First-principles data

1. Ag3Ga5 [Amm2, no. 38]: DFT-PBEsol calculated energy gap 0.00 eV
2. Hf2Ti7 [Amm2, no. 38]: DFT-PBE near-Fermi-level density of states (DOS, window half-width ≈ 0.2 eV) 0.932 states/eV per atom
3. Ge3Si3N8 [C2, no. 5]: DFT-PBEsol calculated Eg^dir 2.835 eV
4. tetragonal PbTiO3 [P4mm], +2.4% uniaxial strain along [110], other dimensions held: DFT-PBEsol wavenumber of the lowest-lying optical phonon at the Brillouin zone centre (negative if imaginary) 78.59 cm^-1, mean electronic dielectric constant ε∞ 7.106, n∞ (orientational average) 2.666 [lab value: unstrained PbTiO3 (P4mm): electronic permittivity 6.25; unstrained PbTiO3 (tetragonal, P4mm): refractive index 2.75 (at 589 nm)]
5. TaVN2 [P-6], -1% biaxial strain in the (0001) plane: PET-OMAD-S (machine-learned potential) E_strain 4.185 meV atom⁻¹, mean in-plane stress σ∥ (positive = tensile) -6.539 GPa
6. Hg5S4Se [R3m, no. 160]: Stillinger-Weber (force field) single-crystal elastic constant C44 20.71 GPa, Voigt-Reuss-Hill Poisson ratio ν_VRH 0.342, aggregate compressional wave velocity VP 3.492 km/s, polycrystalline transverse sound velocity 1.713 km/s, θD^el 194.1 K
7. Ga2AlP3 [I-4m2, no. 119], in the Ga2AlAs3 lattice: DFT-PBE calculated Eg^dir 1.270 eV
8. AuAlSe2, atomically thin sheet, isotropic in-plane strain of +3%: DFT-PBE (remark: without LO-TO splitting) maximum zone-center phonon frequency (no LO-TO splitting) 376 cm^-1
9. Pd6AlBi [P4/mmm], -1.5% uniaxial strain along [001]: PET-MAD-S 1.6 (machine-learned potential) E_strain 1.186 meV atom⁻¹, uniaxial stress (tension positive) -1.584 GPa
10. Li4AgCl5 [R-3m, no. 166]: DFT-PBE V/N 18.1 Å^3/atom
11. HgBe3S2Se2 [Pmm2]: DFT (r2SCAN) longest Be–X distance (X = first-shell neighbor) 2.250 angstrom
12. LaAgOS [P3m1]: DFT-PBEsol (remark: doubtful: it includes the strain energy of another functional's geometry) formation enthalpy -1.74 eV/atom
13. NiO (nickel oxide) [R-3m, no. 166]: DFT-PBEsol (remark: doubtful) calculated energy gap 0.70 eV [lab value: band gap 4.0 eV (powder, O K-edge x-ray emission and absorption)]
14. Ga8P3As3Sb2 [Pm, no. 6]: PBE0@PBE (remark: doubtful: a single step from semilocal orbitals may not be sound here) calculated energy gap 1.48 eV
15. PdTe2 (palladium ditelluride), atomically thin sheet: DFT (r2SCAN) lattice parameter a 6.082 angstrom, b-axis length 6.400 angstrom, average nearest-neighbor distance 2.607 angstrom, z_max − z_min of the atomic positions 1.700 angstrom, min. Te–1NN distance 2.607 angstrom, longest Te–X distance (X = first-shell neighbor) 2.781 angstrom
16. KYGa2Sb2 [Pmm2], at 1.5 GPa: DFT-PBE longest Ga–X distance (X = first-shell neighbor) 2.753 angstrom, volumetric strain -5.467 %
17. BaSrTi2O6 [P4mm]: PET-MAD-S 1.6+D3(BJ) (machine-learned potential) V/N 12.3 Å^3/atom
18. PbO (lead(II) oxide) [Fm-3m, no. 225]: SevenNet-l3i5 (machine-learned potential) (remark: doubtful: it includes the strain energy of another functional's geometry) formation enthalpy -0.93 eV/atom [lab value: PbO (litharge (red), P4/nmm): formation enthalpy -219 kJ/mol (298.15 K)]
19. Sc3Ru2 [P63/m, no. 176]: DFT (r2SCAN) (remark: doubtful) near-Fermi-level density of states (DOS, window half-width ≈ 0.2 eV) 0.448 states/eV per atom
20. InGaN2 [P3m1, no. 156]: MACE-MPA-0 (machine-learned potential) (remark: without LO-TO splitting) maximum zone-center phonon frequency (no LO-TO splitting) 634 cm^-1
21. LiIn [R-3m, no. 166]: PBEsol+SOC near-Fermi-level density of states (DOS, window half-width ≈ 0.2 eV) 0.470 states/eV per atom, relative energy vs. the Fd-3m polymorph 108.1 meV atom⁻¹
22. Bi2SSeTe, sheet, -0.75% biaxial strain in its plane: DFT-PBEsol wavenumber of the lowest-lying optical phonon at the Brillouin zone centre (negative if imaginary) 43.11 cm^-1
23. Ba6GeN2Te [P-6m2, no. 187], biaxial ε∥ = +1%, (0001) plane: DFT-PBE lattice parameter a 7.699 angstrom, unit-cell edge length c 6.726 angstrom, volumetric mass density 5.060 g/cm³, average nearest-neighbor distance 2.935 angstrom, min. N–1NN distance 2.697 angstrom, longest N–X distance (X = first-shell neighbor) 2.720 angstrom
24. PbZnSeTe [R3m, no. 160], at 2 GPa: DFT-PBEsol near-Fermi-level density of states (DOS, window half-width ≈ 0.2 eV) 0.132 states/eV per atom